crystal & symmetry & system & expt. & method & remark & result \\
\hline
monoclinic Cu2 Fe5 Li5 O12 & #5 & - & - & r2SCAN+U & - & volumetric mass density 4.74 g/cc; energy above the lowest-energy combination of other phases 36 meV per atom \\
trigonal ordered MoTe$_{0.5}$S$_{1.5}$ & #156 & - & - & r2SCAN+rVV10 & - & modulus of rigidity 38 GPa; Young's modulus 92 GPa \\
monoclinic Ge2 Ru1 & #12 & (110) face & - & DFT (r2SCAN) & - & surface formation energy 1.3 J/m2 \\
cubic Mg6 O8 Si1 & #225 & - & - & AFQMC on cohesion (against r2SCAN) & - & AFQMC correction to the cohesive energy -0.02 eV atom⁻¹ \\
Al2SbP & I-42d & - & - & AFQMC on cohesion (against r2SCAN) & - & AFQMC correction to the cohesive energy 0.12 eV atom⁻¹ \\
cubic Co2 Si1 Ti1 & #225 & - & formation enthalpy -245.6 kJ/mol (powder, 298 K, high-temperature direct synthesis calorimetry) & DFT (r2SCAN) & - & E$_{f}$ -0.7 eV atom⁻¹ \\
β-gallium sesquioxide & - & - & smallest direct gap 4.9 eV (β, ARPES), density 5.95 g/cm³ (β) & hybrid DFT (HSE06) & - & computed direct gap E$_{g}$^dir 4.17 eV; volumetric mass density 5.91 g/cc; energy above the lowest-energy combination of other phases -315 meV per atom \\
monoclinic As2 Gd3 Te1 & #12 & - & - & DFT (r2SCAN) & - & volumetric mass density 7.68 g/cc; energy above the lowest-energy combination of other phases 13 meV per atom; cohesive energy of the solid 5.08 eV atom⁻¹; DOS at the Fermi level 0.37 per eV per atom \\
cubic Al1 Co6 La12 & #204 & - & - & r2SCAN+DMFT at 600 K with a fixed double counting, paramagnetic & - & charge gap of the paramagnetic DMFT solution 0.0 eV; DMFT quasiparticle mass enhancement m*/m$_{b}$ 1.16; γ$_{DMFT}$ per f.u. 36.3 mJ/(mol K²); max. local √⟨m_z²⟩ (DMFT) 1.40 μB; max. long-lived local moment m$_{z}$ (DMFT, PM phase) 0.14 μB \\
orthorhombic I2 Se1 Tl4 & #64 & (131) face & - & r2SCAN+rVV10 & perhaps lowered by a distortion & surface formation energy 0.2 J/m2 \\
trigonal S1 Si3 Te2 & #164 & (01$\bar{1}$1) face & - & r2SCAN+rVV10 & perhaps lowered by a distortion & surface formation energy 0.2 J/m2 \\
triclinic Ba1 Ga2 S6 Si1 & #1 & - & - & hybrid DFT (HSE06) & - & magnetization M 0.0 μ_B/atom \\
monoclinic S3 Zr2 & #12 & (001) face & - & DFT-PBEsol & - & E$_{vac}$ − E$_{F}$ 3.3 eV \\
K2SrCdSb2 & Pmc21 & - & - & hybrid DFT (HSE06) & - & computed direct gap E$_{g}$^dir 0.86 eV; computed fundamental gap including spin–orbit effects 0.68 eV \\
orthorhombic Ir1 Si1 Zr1 & #62 & - & superconducting temperature 2.04 K (C37 (Co2Si type)) & isotropic Eliashberg theory in PBEsol & - & superconducting transition temperature from isotropic Eliashberg theory 2.5 K \\
antifluorite dilithium telluride & - & (331) face & - & DFT (r2SCAN) & - & surface formation energy 0.3 J/m2 \\
double perovskite lanthanum magnesium titanate & - & - & - & DFT (r2SCAN) & - & volumetric mass density 6.07 g/cc; energy above the lowest-energy combination of other phases -29 meV per atom; cohesive energy of the solid 6.69 eV atom⁻¹ \\
tetragonal As4 Cd1 In2 Si1 & #82 & - & - & DFT (r2SCAN) & - & computed direct gap E$_{g}$^dir 0.35 eV \\
CoTeO3 & Pbca & - & - & DFT (r2SCAN) & - & volumetric mass density 5.48 g/cc; energy above the lowest-energy combination of other phases 55 meV per atom; cohesive energy of the solid 4.20 eV atom⁻¹ \\
CF-type calcium monoaluminate & - & - & - & DFT (r2SCAN) & - & modulus of rigidity 137 GPa; Young's modulus 336.6 GPa \\
hexagonal scandium oxysulphide & #194 & (21$\bar{3}$0) face & - & r2SCAN+rVV10 & - & surface formation energy 1.4 J/m2 \\
monoclinic Ca2 Ir1 O6 Ru1 & #14 & double counting: following, bands: pbesol, kelvin: 600 & - & PBEsol+DMFT at 600 K, paramagnetic & - & charge gap of the paramagnetic DMFT solution 0.4 eV; long-lived local magnetic moment (DMFT) 2.35 μB; equal-time local moment from DMFT 2.66 μB \\
tetragonal Fe1 Ga2 Se4 & #111 & - & - & DFT (r2SCAN) & - & modulus of rigidity 26 GPa; Young's modulus 67 GPa \\
orthorhombic Cu3 S2 Se2 V1 & #35 & - & - & DFT (r2SCAN) & - & E$_{f}$ -0.6 eV atom⁻¹ \\